Calculated properties

At the optB88-vdW level, BaSi2 (P63mc) shows a formation energy of -0.36 eV per atom. Experimentally, BaSi2 (Pnma) has a formation enthalpy of -140 kJ/mol, or -0.484 eV/atom (powder, Knudsen effusion vapour pressures).